Calculated properties

1. ZrHf2Ru3 (space group P4/mmm), on the lattice of ZrTi2Ru3: optB88-vdW calculated band gap 0.00 eV
2. tausonite (O<sub>3</sub>SrTi): PET-OMAD-S+D3(BJ) (machine-learned potential) volume 11.5 Å³ per atom; vs measured: volume = 11.85 Å³/atom (diffraction)
3. Rb4IrO4 (space group C2/m): hybrid DFT (HSE06) formation energy -1.17 eV per atom
4. HfNbPd4 (space group Pmmm): r2SCAN+SOC formation energy -0.61 eV per atom
5. CuPd<sub>2</sub>Sn (space group Fm-3m): DFT (PBEsol) formation energy -0.42 eV per atom
6. As<sub>2</sub>Cd (space group I4<sub>1</sub>22), (001)-plane biaxial strain: -3%: DFT (PBEsol) strain normal to the (001) plane 2.674 %
7. Pt<sub>3</sub>V (space group Pm-3m): PET-OMat-S (machine-learned potential) lowest optical phonon at the zone centre (negative if imaginary) 104.5 cm⁻¹
8. AgBaGa<sub>3</sub> (space group I-4m2): DFT (PBEsol) density of states within about 0.2 eV of the Fermi level 0.446 states/eV per atom, shear modulus (Hill average) 29.43 GPa, Young's modulus (Hill average) 75.29 GPa, elastic constant C11 96.84 GPa, elastic constant C12 23.93 GPa, elastic constant C13 46.08 GPa
9. ZnSiN2 (space group P3m1): LDA+U electron effective mass 0.27 electron masses
10. InS<sub>2</sub>Sc (space group R-3m): MS-PBEl electron effective mass 0.81 electron masses
11. ordered In<sub>0.25</sub>Al<sub>0.75</sub>P<sub>0.75</sub>As<sub>0.25</sub> (space group P3m1): DFT (PBEsol) (remark: without LO-TO splitting) highest zone-center phonon 447 cm⁻¹
12. AsInS<sub>3</sub>Se (space group P1): r2SCAN+D3(BJ) (remark: doubtful: it includes the strain energy of another functional's geometry) formation energy -0.35 eV per atom